DFT results

- tetragonal YNbO4 (I41/a): r²SCAN-L volume 12.4 Å³ per atom [experimental value: YNbO4 (C2/c): volume = 12.22 Å³/atom (diffraction)]
- Ag3TlGa2Se6 (C2/m): BEEF-vdW volume 23.0 Å³ per atom
- CsLiHgF₆ (P3̄1c): r2SCAN meta-GGA volume 18.6 Å³ per atom
- Hf3TiCr2Si4 (Amm2), +2% uniaxial strain along [100]: HSE06 hybrid DFT volume 15.6 Å³ per atom
- C2H6I5SeTa (Cmc21): rVV10 volume 24.3 Å³ per atom
- In₃GaN₂As₂ (Cm): DFT (PBEsol) volume 19.6 Å³ per atom
- Co₂InAg₃Au₄ (Amm2): r2SCAN meta-GGA (remark: not the ground state) volume 16.7 Å³ per atom
- CrGaBr₂F (P4/mmm), spins alternating (110) planes: DFT (PBEsol) volume 21.5 Å³ per atom
- InAlPAs (Pmm2): r2SCAN meta-GGA volume 24.2 Å³ per atom
- HfPd (P4/nmm), +3% biaxial strain in the (110) plane: r2SCAN meta-GGA volume 18.9 Å³ per atom
- Co3Ni (P4/mmm): DFT-LDA volume 10.0 Å³ per atom
- SbSeBr (P63mc): DFT-LDA volume 27.8 Å³ per atom
- FeP3O7 (C2221): AM05 (remark: not the ground state; doubtful) volume 9.9 Å³ per atom
- FeAlSn (I4mm): DFT (PBEsol) volume 15.2 Å³ per atom
- Ag₆SeO₆ (R3̄), -1% biaxial strain in the (11-20) plane: HSE06 hybrid DFT volume 14.0 Å³ per atom
- C2Cl4N3P (Cmcm), at 0.5 GPa: HSE06+D3 volume 19.5 Å³ per atom
- CoPdZrSi2 (F222), I-4m2 order: PET-OMat-S (machine-learned potential) volume 14.8 Å³ per atom
- InGaS₂Se (Cm): DFT (PBEsol) volume 24.3 Å³ per atom
- Al₅Ga₃As₆Sb₂ (Cm): DFT (PBEsol) volume 24.3 Å³ per atom
- Sr₂Au₄AgSn₃ (P4̄m2), -1% biaxial strain in the (001) plane: PET-OMat-S (machine-learned potential) volume 25.2 Å³ per atom
- In₃GaAs₄ (I4/mmm), -1.6% biaxial strain in the (001) plane: r2SCAN meta-GGA volume 21.6 Å³ per atom
- manganese tetraboride (MnB₄) (Pnnm), +3% biaxial strain in the (100) plane: PET-OMat-S (machine-learned potential) volume 7.5 Å³ per atom [experimental value: unstrained MnB4 (C2/m): volume = 7.33 Å³/atom (diffraction)]
- ScB₂C (Pmma): DFT (PBEsol) volume 9.5 Å³ per atom
- NaLaIn2Cl6 (R3): MACE-MPA-0 (machine-learned potential) volume 33.1 Å³ per atom
- LaCoGe (P4/nmm), spins alternating (100) planes: r2SCAN meta-GGA (remark: doubtful) volume 21.1 Å³ per atom [experimental value: LaCoGe (P4/nmm): volume = 20.60 Å³/atom (diffraction)]
- C₂₈H₁₄O₆ (P2₁/c), at 4 GPa: PET-OMAD-S+D3(BJ) (machine-learned potential) volume 8.0 Å³ per atom [experimental value: C28H14O6 (P21/c) at ambient pressure: volume = 10.24 Å³/atom (diffraction)]
- Zr₂CrWTa₄C₈ (P1̄), +3% biaxial strain in the (001) plane: HSE06 hybrid DFT volume 11.6 Å³ per atom
- Nb4Mn3Fe (Pmmm), -1.6% biaxial strain in the (010) plane: DFT (PBEsol) volume 13.6 Å³ per atom
- Ti4NbCu3 (P4/mmm): r2SCAN meta-GGA volume 15.2 Å³ per atom
- VMo₂SiN₂ (P4mm): PET-OMat-S (machine-learned potential) volume 11.4 Å³ per atom
- RuAl₂ (I4/mmm), -2% uniaxial strain along [110]: PET-OMAD-S+D3(BJ) (machine-learned potential) volume 13.1 Å³ per atom
- VO (R-3m), started as R-3m: r2SCAN meta-GGA volume 8.7 Å³ per atom [experimental value: VO (Fm-3m): volume = 8.74 Å³/atom (diffraction)]